With GGA-PBE, we obtain for Ga2In2SeTe3 (space group Fmm2, orthorhombic) (+1.2% biaxial strain in the (001) plane) a computed band gap of 0.00 eV.
Calculations on ordered SnSe0.5Te1.5 (space group P3m1, trigonal) (on the lattice of Mo2SeTe3) with PBE+D3(BJ) yield a DOS near EF (about ±0.2 eV) of 0.617 states/eV per atom.
With HSE06@PBE, we obtain for PbSnBr4 (space group P2/m, monoclinic) (+5.4% shear strain between [010] and [001]) a computed smallest direct gap of 2.858 eV.
With GGA-PBEsol, we obtain for C15 Ir2Y (space group Fd-3m, cubic) (-0.5% biaxial strain in the (001) plane) a DOS near EF (about ±0.2 eV) of 0.603 states/eV per atom, a total energy per atom referenced to zero strain of 0.856 meV/atom and a half-trace of the in-plane stress tensor (compression negative) of -1.582 GPa.
With PBE+D3(BJ), we obtain for SnP2 (space group Pa-3, cubic) a V/N of 21.2 Å³ per atom.
With GGA-PBE, we obtain for Ga2InAlSb4 (space group Pm, monoclinic) (-1.6% biaxial strain in the (001) plane) a total energy per atom referenced to zero strain of 4.792 meV/atom.
Calculations on low quartz (SiO2) with PBEsol+D3(BJ) yield a V/N of 12.4 Å³ per atom. Experiment gives it a volume of 12.58 Å³/atom (diffraction).
With GGA-PBE, we obtain for In2GeSiO7 (space group Cm, monoclinic) a V/N of 12.9 Å³ per atom.
Calculations on LaYSb2Te2 (space group P4mm, tetragonal) with GGA-PBEsol yield a ρ of 7.022 g/cm^3, an average nearest-neighbor distance of 3.127 Å, a unit-cell edge length a of 4.289 Å, a lattice parameter c of 9.339 Å and an average distance from the Y site to its 9 nearest neighbors of 3.225 Å.
With PBE+U, we obtain for åkermanite-type CoBa2Ge2O7 an E_form of -2.52 eV per atom.
With MACE-MPA-0 (machine-learned potential), we obtain for GaInSc2O6 (space group R-3, rhombohedral) (R-3 order with 100% unlike pairs) an aggregate shear-wave velocity VS of 3.640 km s⁻¹ and a Debye temperature ΘD from the average sound velocity of 532.8 K.
Calculations on a 2D form of VSSe with GGA-PBEsol (remark: doubtful) yield a work function of 5.46 eV.